Computed values

[r2SCAN meta-GGA] orthorhombic ZrNbN2 [Imma, orthorhombic], ε_[100] = -0.5%, uniaxial: cell volume per atom = 11.3 Å³/atom
[EAM (force field)] monoclinic Ti3W9Al4 [C2, monoclinic], biaxially strained by +0.8% in the (001) plane: E(ε) − E(0) = 3.101 meV per atom, average in-plane normal stress (+ tensile, − compressive) = 3.589 GPa
[DFT-LDA] cubic KCdF3 [Pm-3m], at 12 GPa: calculated minimum direct band gap = 5.846 eV
[r²SCAN+D3(BJ)] WReSe2Te2 [P3m1]: E_form = -0.13 eV per atom
[PBE+D3(BJ)] tetragonal CuSnO2 [P4mm, tetragonal] (remark: without LO-TO splitting): highest Γ-point phonon frequency = 521 cm-1
[DFT (PBE)] trigonal PbCdS2 [P3m1, trigonal], P = 1.5 GPa: cell volume per atom = 29.6 Å³/atom
[DFT (PBEsol)] trigonal MnNiSe2 [P-3m1, trigonal]: calculated energy band gap = 0.00 eV
[SCAN] monoclinic Y6InGaN8 [C2/m, monoclinic]: calculated energy band gap = 1.27 eV
[MEAM (force field)] rhombohedral TiV [R-3m, rhombohedral] (remark: without LO-TO splitting): highest Γ-point phonon frequency = 285 cm-1
[DFT (PBEsol)] ScCu2 [I4/mmm], at 5 GPa: cell volume per atom = 14.0 Å³/atom
[rev-vdW-DF2] MnSnCl6 [R3], +3% biaxial strain in the (0001) plane, other dimensions held: electron effective mass = 1.15 m0
[r2SCAN meta-GGA] Cu2ZnSnS4 [I-4]: cell volume per atom = 19.8 Å³/atom; vs experiment: volume = 20.02 Å³/atom (293 K, diffraction)
[PBE+D3] Mg2SnSiN4 [I-4], -2% biaxial strain in the (001) plane: mh* (harmonic average over directions) = 1.195 m0
[LDA+U] α-FeSO4 [Cmcm], +1.2% uniaxial strain along [100]: highest spin moment of any atom = 3.798 μB; vs experiment: unstrained FeSO4 (CrVO4 type, Cmcm): ordered moment = 4.1 μB (for Fe)
[DFT-LDA] orthorhombic Ti2SiGe [Pmmm, orthorhombic]: cell volume per atom = 14.6 Å³/atom
[PET-OMat-S (machine-learned potential)] monoclinic LaYNb2O8 [P2, monoclinic], biaxially strained by -0.75% in the (100) plane: E(ε) − E(0) = 1.104 meV per atom, average in-plane normal stress (+ tensile, − compressive) = -1.755 GPa